First-principles data

Crystal  Symmetry  Method  Atomic volume [Å³/atom]  experimental value
ZrAl3-type InPd3  I4/mmm, No. 139  SOGGA  15  -
orthorhombic RhTiSi  Pnma, No. 62  DFT (r2SCAN)  14  -
TaNbMoRh  P4mm  SCAN  16  -
δ-YH2  Fm-3m  WC  11  volume = 12.02 Å³/atom (diffraction)